DFT results

Q: What does PBEsol give for monoclinic Sr2CP2ClBr (Cm)?
A: The volume per atom is 27 Å³/atom.

Q: What does r²SCAN give for orthorhombic Mg2CdZnTeSe3 (Pmm2) (remark: doubtful)?
A: The harmonic average of the effective mass of holes over crystal directions is 0.399 m_0.

Task: estimate the HSE06 result for monoclinic ordered PbSe0.5S1.5 (Pm).
Answer: mass per unit volume 5.639 g/cc, average nearest-neighbor distance 2.353 angstrom, cell parameter a 5.312 angstrom, cell parameter along the b axis 4.422 angstrom, c lattice constant 7.396 angstrom and lattice parameter β (conventional cell) 92.20 degrees

Task: estimate the PBEsol result for trigonal cesium scandium bismuth hydride CsScBiH (P3m1).
Answer: E_f -0.4 eV per atom

Task: estimate the PBEsol result for rhombohedral Ni5Al2 intermetallic (R-3m).
Answer: volume per atom 11 Å³/atom

Q: What does PBEsol give for tetragonal ordered CaSe0.8Te0.2 (I4/m) (under biaxial strain of -3% in the (001) plane)?
A: The softest optical mode frequency at q = 0 (negative if unstable) is 68.87 cm^-1, the ε_∞ (isotropic average) is 6.256, the polarization-averaged long-wavelength refractive index is 2.501 and the birefringence (n_e − n_o) is -0.032.

Task: estimate the r²SCAN result for cubic rubidium palladium hydride Rb2PdH6 (Fm-3m).
Answer: E_f -0.3 eV per atom

Task: estimate the MS0 result for Sn2PbSi (C2).
Answer: E_f 0.2 eV per atom

Task: estimate the PBEsol result for cubic Na3TeO4Cl (P-43m).
Answer: E_f -1.5 eV per atom

Q: What does PET-OMat-S+D3(BJ) (machine-learned potential) give for Se (Cmcm) (remark: doubtful: it relaxed to a cell whose proportions differ from the given one's by over 8%)?
A: The volume per atom is 28 Å³/atom.
Measurements on Se (P21/c) find a volume of 29.25 Å³/atom (150 K, diffraction).

Q: What does r²SCAN+SOC give for tetragonal Ti3Au2Ga intermetallic (P4/mmm)?
A: The volume per atom is 16 Å³/atom.

Q: What does TM give for CsCl-type VRu?
A: The electronic density of states near the Fermi level (within about 0.2 eV) is 1.587 states/eV per atom and the average Fermi velocity is 3.018 10⁵ m/s.